First-principles data

compound & symmetry & system & functional & remark & result & lab value \\
\hline
trigonal CsKNa$_{2}$Te$_{2}$ & P-3m1 & (10-10) slab, slab thickness = 13.9 Å & DFT-HSE06 & - & IP 4.5 eV & - \\
davemaoite (CaSiO$_{3}$) & Pm-3m & Hf substituting for Ca (HfCa), substituted fraction x = 1/8 & DFT-r2SCAN & - & a-axis lattice constant 3.575 Å; change in average atomic volume 0.336 % & - \\
rhombohedral TaNbC$_{2}$ & R3m & (11-20) slab, slab thickness = 4.6 Å & DFT-r2SCAN & - & mean NN distance 2.103 Å; vertical distance between the film's topmost and bottommost nuclei 3.075 Å; min. internuclear distance 2.075 Å & - \\
orthorhombic BaSr$_{2}$Pd & Cmcm & (0 0 1) slab, slab thickness = 15.5 Å & DFT-PBEsol & - & γ$_{surf}$ 0.4 J/m2 & - \\
monoclinic InGa$_{2}$As$_{3}$ & C2 & (1 0 0) slab, slab thickness = 18.4 Å & DFT-PBEsol & - & conduction band minimum below the vacuum level 4.3 eV & - \\
rhombohedral Sc$_{6}$TaO$_{12}$ & R-3 & - & DFT-HSE06 & - & calculated E$_{gap}$ 0.0 eV & - \\
orthorhombic SrCa$_{5}$Zn$_{6}$ & Cmmm & (0 1 0) slab, slab thickness = 7.8 Å & PET-OMat-S (machine-learned potential) & - & γ$_{surf}$ 0.6 J/m2 & - \\
trigonal CoAs$_{2}$O$_{6}$ & P-31m & - & DFT-r2SCAN & not the ground state & max. atomic spin moment m$_{s}$ 2.699 μB & ordered moment 2.66 μB (for Co, low-temperature neutron powder diffraction) \\